Crystal & Symmetry & Case & experiment & Method & Remark & Result \\
\hline
AlB3N4 & Pm & Hg-on-Al substitution (Hg_Al), 1 in 4 & - & DFT-LDA & - & total spin magnetic moment of the cell 1 Bohr magnetons; largest atomic spin magnetic moment 0.149 Bohr magnetons \\
orthorhombic PtSi & Pnma & (001) surface, 6.0 Å film & PtSi (Pnma): work function 5.4 eV (300 K) & GGA-PBE & - & WF 4.70 eV \\
trigonal Te & P3121 & substitutional I dopant (I_Te), 1 in 27 & - & PBE+D3(BJ) & - & cell parameter a 4.291 Å; lattice parameter c 6.094 Å; average distance from the impurity site to the 2 nearest atoms 3.101 Å; relative change in volume per atom -0.404 % \\
PbSi2N4 & Pm & - & - & PBE+D3(BJ) & doubtful: it includes the strain energy of another functional's geometry & heat of formation -0.22 eV atom⁻¹ \\
InGaSe2 & R3m & 2D sheet, 3 layers & - & PBE+D3 & doubtful & VBM depth below vacuum 5.66 eV \\
fluorite-type NiSi2 & - & Cu-on-Ni substitution (Cu_Ni), 1 in 8 & - & SevenNet-l3i5 (machine-learned potential) & - & substitution energy 1.84 eV \\
Bi2GeO5 & Cmc21 & Sb-on-Ge substitution (Sb_Ge), 1 in 4 & - & r²SCAN & - & total spin magnetic moment of the cell 1 Bohr magnetons; largest atomic spin magnetic moment 0.207 Bohr magnetons \\
AuCd3 (111) & Pm-3m & 9.8 Å film & - & GGA-PBEsol & - & specific surface energy 0.53 J m-2 \\
PtNiSi2 & P4mm & (110) surface, 4.6 Å film & - & DFT-LDA & - & specific surface energy 1.04 J m-2 \\
KNa2BN2 & I4/mmm & Pb-on-Na substitution (Pb_Na), 1 in 10 & - & MACE-MPA-0 (machine-learned potential) & - & substitution energy 2.31 eV \\
zinc-blende SiGe & - & - & - & r²SCAN & - & B_0 85 GPa \\
CoPdTe4 & P2/m & neutral vacant Co site (Vac_Co), 24-atom cell, from the pure elements & - & MACE-MPA-0 (machine-learned potential) & - & ΔE_f 1.05 eV \\
BiSbSe2Te & R3m & 2D sheet, 3 layers & bulk BiSbSe2Te (alloy, R-3m): band gap 0.26 eV (5 K, onset of infrared transmittance) & HSE06@PBE & - & calculated smallest direct gap 0.850 eV \\
Ge2SbAsTe5 & P3m1 & - & - & rev-vdW-DF2 & - & calculated E_LUMO − E_HOMO 0.156 eV \\
Zr2CSn MAX phase & - & - & - & r²SCAN & - & near-Fermi-level density of states (DOS, window half-width ≈ 0.4 eV) 0.364 states/eV per atom \\
WMoSe2Te2 & P3m1 & vanadium-on-W substitution, 1 in 4 & - & rev-vdW-DF2 & - & substitution energy -0.56 eV \\
CuPt-ordered InGaAs2 & R3m & Sn-on-As substitution (Sn_As) (next to 1 Ga and 3 In), 1 in 14 & - & GGA-PBEsol & - & cell parameter a 4.165 Å; lattice parameter c 20.72 Å; average distance from the impurity site to the 4 nearest atoms 2.673 Å; relative change in volume per atom 1.562 % \\
InGaAl4N6 & Cm & neutral vacant Al site (Vac_Al) (site 2 of 4), 36-atom cell, from the pure elements & - & PET-OMat-S+D3(BJ) (machine-learned potential) & - & ΔE_f 9.49 eV \\
PbFCl-type ZrOS (100) & - & 10.7 Å film & - & r²SCAN & - & average nearest-neighbor distance ⟨d_NN⟩ 2.308 Å; slab thickness between the outermost nuclei 10.34 Å; shortest interatomic distance 2.010 Å \\
WTiSe2Te2 & P-6m2 & neutral Se-on-Te antisite defect (Se_Te), 24-atom cell, from the pure elements & - & rev-vdW-DF2 & - & ΔE_f -0.93 eV \\
In3AsSb2 & P3m1 & neutral In-on-As antisite defect (In_As), 24-atom cell, from the pure elements & - & revPBE & doubtful: it includes the strain energy of another functional's geometry & ΔE_f 1.93 eV \\
GeSiO4 (100) & P-421m & 8.7 Å film & - & HSE06@PBE & - & CBM depth below vacuum 5.12 eV \\
Bi4AsTe4Cl & C2/m & - & - & PBE+D3(BJ) & - & mean interlayer spacing ⟨d⟩ 9.781 Å \\
W3MoS8 & P-6m2 & neutral vacant S site (Vac_S) (site 2 of 4), 48-atom cell & Mo0.25W0.75S2 (alloy, P63/mmc): band gap 2.27 eV (1 layer, 300 K, scanning tunnelling spectroscopy) & GFN1-xTB (tight binding) & doubtful: it relaxed to a cell whose proportions differ from the given one's by over 8% & calculated largest eigenvalue gap in the neighborhood of the Fermi level 0.290 eV; calculated E_LUMO − E_HOMO 0.290 eV \\
Bi3SbTe6 & - & neutral vacant Te site (Vac_Te) (site 5 of 6) in a sheet, 20-atom cell, from the pure elements & - & optB88-vdW & doubtful: it includes the strain energy of another functional's geometry & ΔE_f 1.42 eV \\
LiSbSe2 & - & 2D sheet & - & PBE0@PBE & - & VBM depth below vacuum 4.73 eV \\
Mo4Se3Te5 & Pm & In substituting for Mo (site 4 of 4), 12.5% In & - & PBE+D3(BJ) & - & near-Fermi-level density of states (DOS, window half-width ≈ 0.4 eV) 0.403 states/eV per atom \\
zinc-blende CdS & F-43m & (110) surface, 14.4 Å film & CdS (P63mc): electron affinity 4.5 eV (approximate value) & GGA-PBE & - & CBM depth below vacuum 4.48 eV \\
SnSi3Ge4 & P-43m & - & - & r2SCAN+SOC & - & calculated E_gap 0.40 eV \\
Au4BrCl3 & Imm2 & - & - & GGA-PBEsol & - & ρ_calc 7.945 g cm⁻³; average nearest-neighbor distance ⟨d_NN⟩ 2.306 Å; cell parameter a 6.858 Å; lattice constant b 6.939 Å; lattice parameter c 8.557 Å; avg. distance from Cl to its 2 NNs 2.291 Å \\
CuO & P42/mmc & N-on-O substitution (N_O), 25% N & - & SCAN & - & near-Fermi-level density of states (DOS, window half-width ≈ 0.4 eV) 0.432 states/eV per atom \\
CdZnBr4 & C2/m & - & - & PBE+D3(BJ) & - & calculated smallest direct gap 3.022 eV \\